Sr2MgB2O6 [C2/m]
functional: GW (G0W0@r²SCAN)
calculated bandgap energy: 7.88 eV
experiment: optical gap = 7.21 eV (single crystal, UV cut-off edge in transmission)

iron(III) oxyfluoride [P4_12_12]
functional: r²SCAN+U
calculated bandgap energy: 2.54 eV